[DFT (r2SCAN)] CaPd4GaSn2 (R-3m, #166): V/N = 19.0 Å³ per atom
[r²SCAN+U+rVV10] Cs3SrMn2Cl9 (P-3m1, #164): V/N = 29.0 Å³ per atom
[DFT (r2SCAN)] CsPdGaF6 (P312): V/N = 18.8 Å³ per atom
[DFT (r2SCAN)] Nb6RhPd (I4/mmm, #139): V/N = 17.1 Å³ per atom
[r²SCAN+rVV10] Na3AmSb2 (P-3m1, #164): V/N = 27.1 Å³ per atom
[DFT (r2SCAN)] AgAuZn4 (F-43m, #216): V/N = 14.9 Å³ per atom
[DFT (r2SCAN)] Ho5Mg24 (I-43m, #217): V/N = 24.3 Å³ per atom
[DFT (r2SCAN)] Ba6CuAu3 (P2_1/m, #11): V/N = 41.5 Å³ per atom
[DFT (r2SCAN)] VSb(SeO3)4 (P2_1/c, #14): V/N = 14.7 Å³ per atom
[DFT (r2SCAN)] Sc4MgIr2Cu (R-3m, #166): V/N = 17.6 Å³ per atom
[DFT (r2SCAN)] V6Cr2Ga (C2/m): V/N = 13.3 Å³ per atom
[r²SCAN+rVV10] C24H32N2NiO10 (P-1, #2): V/N = 8.7 Å³ per atom
[DFT (r2SCAN)] SrIr4Ga2Ge4 (I-42m, #121): V/N = 18.1 Å³ per atom
[DFT (r2SCAN)] LiNpF5 (C2/c): V/N = 16.8 Å³ per atom
[r²SCAN+rVV10] Cs3Ca2Br3Cl4 (Immm, #71): V/N = 35.6 Å³ per atom
[DFT (r2SCAN)] FeNi6Pt12 (R-3, #148): V/N = 13.9 Å³ per atom
[DFT (r2SCAN)] Ga6(BO3)5F3 (P6_3/m, #176): V/N = 9.7 Å³ per atom
[r²SCAN+rVV10] BaSnBi (Cmcm, #63): V/N = 35.2 Å³ per atom
[r²SCAN+rVV10] Fr2KH3 (Immm, #71): V/N = 29.3 Å³ per atom
[r²SCAN+rVV10] ordered K0.5Na2.5Bi (P3m1, #156): V/N = 32.5 Å³ per atom
[DFT (r2SCAN)] Hf4Rh5Pt (C2/m, #12): V/N = 16.5 Å³ per atom
[DFT (r2SCAN)] Nb5GaGe2 (I4/mcm, #140): V/N = 16.7 Å³ per atom
[r²SCAN+rVV10] Fe2TiTe3 (P2_1/m, #11): V/N = 24.4 Å³ per atom
[DFT (r2SCAN)] Sr5Si3 (I4/mcm): V/N = 32.3 Å³ per atom [experimental value: volume 32.17 Å³/atom (298 K, diffraction)]